Computed values

Crystal	Space group	Case	Method	Remark	Result	measured
Nb2TiO7	Cm	-	r2SCAN with independent particles and HSE06's gap	-	electronic permittivity by independent particles 4.82; Abbe number 20.1; spread of the onset of absorption between polarisations 0.34 eV; absorption coefficient at 589 nm 0.00 per μm	-
Ti2Sr2O5	P4/mmm	-	r²SCAN	-	largest atomic moment 0.21 μB; magnetisation 0.04 T; size of the spin polarisation at Fermi level 56 %	-
Sc3YGe2C	P4/mmm	-	r²SCAN	-	density 4.54 g/cm³; energy above competing phases 8 meV/atom; cohesive energy 5.45 eV/atom; states at Fermi level 0.08 per eV per atom	-
Na3N	P4/nmm	-	r2SCAN+rVV10	-	volume 28 Å³/atom	Na3N (Pm-3m): volume 26.37 Å³/atom (293 K, diffraction)
Tc2CaSi2	I4/mmm	-	r²SCAN	-	largest atomic moment 0.74 μB; magnetisation 0.00 T; size of the spin polarisation at Fermi level 0.0 %; lead of parallel spins over the best other order -6.8 meV per magnetic atom	-
Al2Mg2Se5	P-3m1	-	rev-vdW-DF2	-	energy of formation -1.1 eV/atom	-
Na3TlSe	I4/mmm	-	r2SCAN+rVV10, from the optical spectrum	-	plasma energy of the free electrons 4.21 eV	-
PbI2	P-3m1	-	DFT-LDA	-	net moment 0.0 μB/atom	-
ordered Mg2.5Zn1.5Ta2O9	P3	gap: G0W0	the Bethe-Salpeter equation (on r2SCAN's bands, from G0W0's gap)	-	calculated photon energy of the first bright exciton (counted from G0W0's gap) 5.54 eV	-
HfK2Cl6	P21/c	-	HSE	-	calculated band gap 5.7 eV	-
Sn3AuLa	I4mm	-	r²SCAN	-	energy of formation -0.4 eV/atom	-
ZrIn2ZnS4	P2/m	-	r2SCAN+rVV10	-	energy of formation -0.9 eV/atom	-
Ca5Ge5H2Br14	P3m1	-	vdW-DF-cx	-	volume 29 Å³/atom	-
K3As	P63/mmc	-	vdW-DF-cx	-	net moment 0.0 μB/atom	-
ordered K0.5Na0.5ZnP	Pmma	-	r2SCAN+rVV10	without LO-TO splitting	top optical phonon 365 cm-1	-
Cu4SrP3	P4/mmm	-	r²SCAN	-	phonon-limited resistivity at 300 K along the best direction in r2SCAN 20.62 μΩ cm; ratio of the highest to the lowest resistivity by direction in r2SCAN 1.05; phonon-limited resistivity at 77 K by Ziman's formula in r2SCAN 3.45 μΩ cm; rise of the phonon-limited resistivity with temperature at 300 K in r2SCAN 0.37 % per K; Drude lifetime of the electrons at 300 K in r2SCAN 13.0 fs; plasma energy in r2SCAN 4.20 eV	-
InMg2Sr2	Immm	-	GGA-PBEsol	-	energy of formation -0.2 eV/atom	-
Rh2CdH2	I4/mmm	-	r²SCAN	-	density 10.42 g/cm³; energy above competing phases 87 meV/atom; cohesive energy 3.34 eV/atom; states at Fermi level 0.42 per eV per atom	-
In3CuI4	I-43m	-	HSE	-	calculated band gap 1.4 eV	-
Sr2LiNH2	Pnma	-	the Bethe-Salpeter equation (on r2SCAN's bands)	-	total oscillator strength of the first bright exciton 0.48 per nm³; height of the lowest singlet exciton above the lowest triplet 86.8 meV; best-polarised oscillator strength of the first bright exciton 1.5 per nm³; binding energy of the lowest singlet exciton by the Bethe-Salpeter equation 0.754 eV; height of the first bright exciton above the lowest singlet 155 meV; separation of the lowest singlet from the first that isn't dark 155 meV	-
PdBaNaH3	P63/mmc	-	r²SCAN	-	volume 16 Å³/atom	-
PtPd2H2	P-3m1	-	r²SCAN	-	energy of formation -0.1 eV/atom	-
PtPdMg6	P4/mmm	-	r²SCAN	-	share of sunlight that a flat surface absorbs 27 %; plasmonic quality −ε1/ε2 at 633 nm 0.09; reflectance at 633 nm 42 %; transmittance of daylight through a film 10 nm thick 28 %	-
demicheleite-(I) (BiSI)	-	-	r2SCAN+rVV10	-	calculated Kane energy of the transition across the least direct gap 1.19 eV; calculated height of the onset of absorption above the band gap 0.03 eV	-